Computed values

| Crystal | Space group | Case | experiment | Functional | Result |
|---|---|---|---|---|---|
| CoAg$_2$Cu | P-6m2, hexagonal | (0001) biaxial strain, ε = +0.5% | - | DFT-PBE | cell length a 2.772 Å; c 8.958 Å; ρ 9.420 g/cm³; mean nearest-neighbor separation 2.752 Å; shortest Co–neighbor distance in the first coordination shell 2.754 Å; maximum first-shell bond length around cobalt 2.772 Å |
| CsNa$_3$V$_2$F$_{12}$ | P-4m2, tetragonal | - | - | PBE+U | cell length a 6.083 Å; c 7.796 Å |
| rock-salt CaS | Fm-3m | - | a = 5.69 Å (cubic), density = 2.6 g/cm³ (cubic) | DFT-PBE | cell length a 5.717 Å; ρ 2.565 g/cm³; mean nearest-neighbor separation 2.858 Å; shortest S–neighbor distance in the first coordination shell 2.858 Å; maximum first-shell bond length around sulfur 2.858 Å |
| HfTiV$_2$O$_8$ | Pm, monoclinic | (001) biaxial strain, ε = -1% | - | DFT-PBEsol | cell length a 5.801 Å; length of lattice vector b 3.760 Å; c 9.070 Å; ρ 3.830 g/cm³; mean nearest-neighbor separation 1.825 Å; shortest Hf–neighbor distance in the first coordination shell 1.915 Å |
| Ga3AlPAs3 | Amm2 | -1.6% uniaxial strain along [010] | - | DFT-PBE | cell length a 4.023 Å; length of lattice vector b 7.911 Å; c 11.43 Å; ρ 4.489 g/cm³; mean nearest-neighbor separation 2.427 Å; shortest Al–neighbor distance in the first coordination shell 2.444 Å |
| KFeCl3 | Pnma | +1.5% biaxial strain in the (010) plane | KFeCl3 (Pnma): a = 8.715, b = 3.845, c = 14.15 Å (diffraction, on the paper's own axes) | DFT-PBEsol | cell length a 8.712 Å; length of lattice vector b 3.629 Å; c 14.40 Å; ρ 2.937 g/cm³; mean nearest-neighbor separation 2.560 Å; shortest K–neighbor distance in the first coordination shell 3.144 Å |
| AgScSb$_2$O$_7$ | I-4m2, tetragonal | at 2.5 GPa | - | DFT-PBEsol | cell length a 3.850 Å; c 20.19 Å; ρ 5.639 g/cm³; mean nearest-neighbor separation 2.017 Å; mean distance d$_{avg}$ of the 6 nearest atoms from the Sb site 1.990 Å |
| MgI$_2$ | - | two-dimensional structure | - | DFT-r2SCAN | cell length a 4.181 Å; mean nearest-neighbor separation 2.932 Å; vertical height h between the lowest and highest atoms 3.328 Å |
| Ga4PAsSb2 | Pm | +2.4% uniaxial strain along [100] | - | DFT-PBE | cell length a 6.036 Å; length of lattice vector b 4.159 Å; c 8.344 Å; ρ 4.981 g/cm³; mean nearest-neighbor separation 2.498 Å; shortest P–neighbor distance in the first coordination shell 2.402 Å |
| InGa$_3$AlP$_5$ | R3m, rhombohedral | - | - | DFT-r2SCAN | cell length a 3.917 Å; c 48.15 Å; ρ 3.938 g/cm³; mean nearest-neighbor separation 2.375 Å |
| alpha-MnTe | - | AFM stacking of FM (0001) layers | MnTe (NiAs type, P63/mmc): a = 4.12, c = 6.69 Å; MnTe (α, NiAs type, P63/mmc): density = 6.08 g/cm³ (293 K, X-ray unit cell volume) | DFT-PBE | cell length a 4.099 Å; c 6.447 Å; ρ 6.463 g/cm³; mean nearest-neighbor separation 2.863 Å |
| VSiC$_2$ | P-4m2, tetragonal | - | - | DFT-PBE | cell length a 3.130 Å; c 4.565 Å; ρ 3.827 g/cm³; mean nearest-neighbor separation 1.923 Å |